DFT results

Q: What does B3LYP give for Na₂Zn₃(SeO₃)₄ (space group C2/c)?
A: The calculated smallest direct band-gap energy E_g,dir is 5.54 eV.

Q: What does mTASK give for NiPS₃ (space group C2/m) (on the r2SCAN+rVV10 structure)?
A: The calculated smallest direct band-gap energy E_g,dir is 2.10 eV.
In the lab, it shows a band gap of 1.6 eV (monoclinic, approximate).

Task: estimate the DD-r²SCANH result for rhombohedral Bi2Te3 (space group R-3m) (on the r2SCAN+rVV10 structure).
Answer: calculated smallest direct band-gap energy E_g,dir 0.85 eV
Measurements on Bi2Te3 (R-3m) find a smallest direct gap of 0.18 eV.

Task: estimate the HSE06 result for LaPO₄ (space group P2₁/c).
Answer: calculated smallest direct band-gap energy E_g,dir 7.59 eV
Experiment gives it a band gap of 8.7 eV.

Task: estimate the HSE06+D3 result for beryllonite (NaBePO₄).
Answer: calculated smallest direct band-gap energy E_g,dir 7.87 eV

Task: estimate the r²SCANh result for lawrencite (FeCl₂).
Answer: calculated smallest direct band-gap energy E_g,dir 2.47 eV

Task: estimate the GGA-PBEsol result for Sm2Ti2O5S2 (space group I4/mmm) (remark: 4f levels left out).
Answer: calculated smallest direct band-gap energy E_g,dir 0.73 eV
Experiment gives it a band gap of 2.0 eV (approximate value).

Q: What does HSE06 give for tetragonal TlInSe2 (space group I4/mcm)?
A: The calculated smallest direct band-gap energy E_g,dir is 1.24 eV.
Experimentally, TlInSe2 (I4/mcm) has a smallest direct gap of 1.36 eV (TlSe type, single crystal, forbidden direct transition, extrapolated to zero pressure, optical absorption).

Q: What does LAK give for cubic ScF₃?
A: The calculated smallest direct band-gap energy E_g,dir is 7.61 eV.

Task: estimate the GGA-PBEsol result for zinc-blende AlSb.
Answer: calculated smallest direct band-gap energy E_g,dir 1.47 eV
Experiment gives AlSb (F-43m) a smallest direct gap of 2.3 eV (zincblende, 295 K, critical point E0, electroreflectance).

Task: estimate the optB88-vdW result for Pb₃Bi₂S₆ (space group Cmcm).
Answer: calculated smallest direct band-gap energy E_g,dir 0.76 eV

Task: estimate the revPBE result for enargite-type Cu₃PS₄.
Answer: calculated smallest direct band-gap energy E_g,dir 0.91 eV

Task: estimate the SCAN result for CsDyZnTe₃ (space group Cmcm) (remark: 4f levels left out).
Answer: calculated smallest direct band-gap energy E_g,dir 1.67 eV
As measured, it has a band gap of 2.12 eV (orthorhombic, approximate).

Task: estimate the QSGW with the vertex result for cubic BaSnO₃ (on the r2SCAN structure).
Answer: calculated smallest direct band-gap energy E_g,dir 4.12 eV
Experiment gives it a smallest direct gap of 3.57 eV (cubic perovskite, single crystal, 300 K, STEM-EELS).

Task: estimate the B3LYP result for Na₂In₂GeS₆ (space group Cc).
Answer: calculated smallest direct band-gap energy E_g,dir 3.48 eV
In the lab, Na2In2GeS6 (Cc) shows a band gap of 3.17 eV (powder, 298 K, UV-vis diffuse reflectance).

Q: What does mTASK give for CuN₃ (space group I4₁/a) (on the r2SCAN structure)?
A: The calculated smallest direct band-gap energy E_g,dir is 1.80 eV.
Measurements on it find a band gap of 4.17 eV.

Task: estimate the HSEsol result for matlockite-type LaOCl.
Answer: calculated smallest direct band-gap energy E_g,dir 5.56 eV

Q: What does vdW-DF3-opt2 give for alpha-NbO₂?
A: The calculated smallest direct band-gap energy E_g,dir is 0.56 eV.

Task: estimate the QSGW result for cubic perovskite CsSnCl₃ (on the r2SCAN+rVV10 structure).
Answer: calculated smallest direct band-gap energy E_g,dir 2.50 eV
When it is measured, the band gap is 2.83 eV (cubic perovskite, powder, 300 K, UV-visible diffuse reflectance).

Q: What does r²SCAN0 give for BaSm₂ZnO₅ (space group Pnma) (remark: 4f levels left out)?
A: The calculated smallest direct band-gap energy E_g,dir is 5.65 eV.

Task: estimate the LC-ωPBE result for ilmenite NaBiO3 (space group R-3) (on the r2SCAN structure).
Answer: calculated smallest direct band-gap energy E_g,dir 7.78 eV

Task: estimate the G₀W₀@r²SCAN result for chalcopyrite AgAlSe2 (space group I-42d) (on the r2SCAN structure).
Answer: calculated smallest direct band-gap energy E_g,dir 2.60 eV
When it is measured, the band gap is 2.55 eV (chalcopyrite).

Q: What does DD-r²SCANH with spin-orbit coupling give for Li₂MoO₃(TeO₃) (space group P2₁/c) (on the r2SCAN structure)?
A: The calculated smallest direct band-gap energy E_g,dir is 5.31 eV.

Q: What does HSE06+D3 give for CsErZnTe3 (space group Cmcm) (remark: 4f levels left out)?
A: The calculated smallest direct band-gap energy E_g,dir is 2.03 eV.
In the lab, it shows a band gap of 2.12 eV (approximate value).